Simulation summary

Within DFT (PBEsol), PbSnSTe (space group Cm) is found to have a calculated E_gap of 0.19 eV. Within TASK, an iridium pernitride(001) slab (space group P2₁/c) (thickness t = 9.3 Å) is found to have a calculated E_gap of 0.00 eV. Ag₂GeSSe₂ (space group Cmc2₁) was studied in hybrid DFT (HSE06), where its calculated E_gap equals 1.12 eV. a CoGa₃Ni₂(101) slab (space group P4/mmm) (thickness t = 10.7 Å) was studied in HSEsol, where its calculated E_gap equals 0.00 eV. Within rVV10, TaMoS3Se (space group Cm) is found to have a calculated E_gap of 0.00 eV. A (010) thin film of Ca₂PPt (thickness ≈ 9 Å, indices referred to the ordered cell, Ba substituted for the outermost Ca) was studied in HISS, where its calculated E_gap equals 0.00 eV. Within hybrid DFT (HSE06), a wolframite-type nickel molybdate(001) slab (space group P2/c) (thickness t = 7.3 Å) (remark: not the ground state) is found to have a calculated E_gap of 2.64 eV. Measurements on bulk NiMoO4 (P2/c) find a band gap of 1.7 eV (polycrystal, 295 K, optical reflectance edge). Co₄CuFePt₆ (space group Pmm2) was studied in hybrid DFT (HSE06) (remark: doubtful: the cell isn't fully relaxed), where its calculated E_gap equals 0.00 eV. AuInPd₃ (space group Cmcm) was studied in hybrid DFT (HSE06), where its calculated E_gap equals 0.00 eV. AlMo₄NiRh₂ (space group P4/mmm) was studied in hybrid DFT (HSE06), where its calculated E_gap equals 0.00 eV. an Au₂Ga₄Sc₃(001) slab (space group C2/m) (thickness t = 21.9 Å) was studied in rev-vdW-DF2, where its calculated E_gap equals 0.00 eV. The (10-10) surface of La3AuAl3Si2 (space group P-62m) (18.7 Å film) was studied in HISS, where its calculated E_gap equals 0.00 eV. an ordered Hg₀.₅Zn₀.₅S₀.₂₅Te₀.₇₅(010) slab (space group Cm) (thickness t = 4.3 Å) was studied in HSE12, where its calculated E_gap equals 3.14 eV. GaBAl3N5 (space group Cm) was studied in hybrid DFT (HSE06), where its calculated E_gap equals 4.28 eV. Within hybrid DFT (HSE06), Ge₂PdPt₂SiTi₃ (space group Amm2) is found to have a calculated E_gap of 0.00 eV. A (101) thin film of BaCo₂Si₂ (~11 Å thick, indexed on the ordered crystal's axes) was studied in BEEF-vdW, where its calculated E_gap equals 0.00 eV. a CoScZr₂(100) slab (space group Pnma) (thickness t = 6.2 Å) was studied in hybrid DFT (HSE06), where its calculated E_gap equals 0.00 eV. AlGa₂Pd₂ (space group P3̄m1) was studied in DFT (PBEsol), where its calculated E_gap equals 0.00 eV. Within hybrid DFT (HSE06), an Al₂Ca₃Ge₄(110) slab (space group C2/m) (thickness t = 15.4 Å) is found to have a calculated E_gap of 0.00 eV. Within hybrid DFT (HSE06), an AsTe₂(0001) slab (space group P3̄m1) (thickness t = 10.9 Å) is found to have a calculated E_gap of 0.00 eV. A 2D slab of PdPtSTe₃ (space group P3m1) (number of layers: 2) was studied in rVV10, where its calculated E_gap equals 0.00 eV. Within r2SCAN+SOC, SnY (space group P2₁/m) is found to have a calculated E_gap of 0.00 eV. The (001) surface of Mg5ZnGa6 (space group Immm) (19.0 Å film) was studied in DFT (r2SCAN), where its calculated E_gap equals 0.00 eV. Within hybrid DFT (HSE06), PbSi2Ge2O9 (space group Ama2) is found to have a calculated E_gap of 4.73 eV. hafnium triselenide (space group P2₁/m) was studied in HSEsol, where its calculated E_gap equals 0.99 eV. As measured, it has an optical gap of 1.02 eV (ZrSe3 type, diffuse reflectance spectroscopy). NaZnCdInS4 (space group Cm) was studied in GW (G0W0 from HSE06), where its calculated E_gap equals 2.95 eV. Within HSE06+D3, Cl₂HfO₆P₂ (space group P3̄m1) is found to have a calculated E_gap of 6.12 eV. The (10-10) surface of Ca3ZnAl3Sn2 (space group P-62m) (18.8 Å film) was studied in r2SCAN+SOC, where its calculated E_gap equals 0.00 eV. Within hybrid DFT (HSE06), a copper sulphate(101) slab (space group P4̄2c) (thickness t = 11.8 Å) (remark: doubtful) is found to have a calculated E_gap of 1.56 eV. TiNb2Si6 (space group C222) was studied in DFT (r2SCAN), where its calculated E_gap equals 0.00 eV. Within hybrid DFT (HSE06), Cl₂F₄Rb₃Rh (space group C2/m) is found to have a calculated E_gap of 3.85 eV. Within HSE03, a (110) thin film of AuPd₂Zn (≈9 Å thick, Au → Mg substitution at the outermost Au sites) is found to have a calculated E_gap of 0.00 eV.